{"compound": "CuFe", "space_group": "R3̄m", "method": "EAM (force field)", "compression modulus [GPa]": 134}
{"compound": "Hf₃Si₃N₈", "space_group": "Imm2", "method": "DFT (LDA)", "ΔH_f [eV atom⁻¹]": -1.44}
{"compound": "WMoSe₄", "system": "sheet, +2% biaxial strain in its plane", "method": "SCAN", "reciprocal of the direction-averaged inverse hole effective mass [m_0]": 0.471}
{"compound": "WMoN₂", "space_group": "Cc", "system": "+1.5% biaxial strain in the (010) plane", "method": "DFT-PBEsol", "calculated E_gap [eV]": 0.00}
{"compound": "SnGeSi6O16", "space_group": "C2", "system": "+2% biaxial strain in the (010) plane, other dimensions held", "method": "DFT-PBEsol", "calculated minimum direct band gap [eV]": 3.907}
{"compound": "NbWS₄", "space_group": "P6̄m2", "method": "rVV10", "ΔH_f [eV atom⁻¹]": -1.02}
{"compound": "ScTeCl", "system": "sheet", "method": "DFT-PBE", "remark": "without LO-TO splitting", "highest optical phonon frequency at Γ [cm⁻¹]": 288}
{"compound": "Mg₃Zn₅S₇Se", "space_group": "P3m1", "system": "+1% biaxial strain in the (11-20) plane", "method": "DFT-PBEsol", "out-of-plane strain ε_⊥ for the (112̄0) orientation [%]": -0.879}
{"compound": "CdZn₃O₄", "space_group": "Pm", "system": "+1.5% biaxial strain in the (001) plane", "method": "DFT-HSE06", "remark": "doubtful: it includes the strain energy of another functional's geometry", "elastic strain energy [meV/atom]": 8.744}
{"compound": "Fe₂CoPt", "space_group": "Pmmm", "system": "on the lattice of Fe2CoCu", "method": "DFT-PBEsol", "net magnetization [μB/atom]": 1.38}
{"compound": "orthorhombic platinum silicide", "system": "+2% uniaxial strain along [100]", "method": "PET-OMAD-S (machine-learned potential)", "average volume per atom [Å3/atom]": 15.0, "expt.": "unstrained PtSi (Pnma): volume = 14.95 Å³/atom (diffraction)"}
{"compound": "In2AsSb", "space_group": "P-4m2", "method": "MACE-MPA-0 (machine-learned potential)", "remark": "without LO-TO splitting", "highest optical phonon frequency at Γ [cm⁻¹]": 194}
{"compound": "AlB₂Sb₃", "space_group": "P3m1", "method": "rVV10", "ΔH_f [eV atom⁻¹]": 0.55}
{"compound": "LiAlI4", "space_group": "I41md", "method": "DFT (LDA)", "remark": "doubtful", "reciprocal of the direction-averaged inverse hole effective mass [m_0]": 1.740}
{"compound": "cubic rubidium sulfide", "system": "at 2 GPa", "method": "DFT-r2SCAN", "average volume per atom [Å3/atom]": 35.5, "expt.": "Rb2S (Fm-3m) at ambient pressure: volume = 37.31 Å³/atom (diffraction)"}
{"compound": "titanium monosilicide", "space_group": "Cmmm", "system": "-3.6% uniaxial strain along [001], other dimensions held", "method": "MACE-MPA-0 (machine-learned potential)", "remark": "without LO-TO splitting", "highest optical phonon frequency at Γ [cm⁻¹]": 425}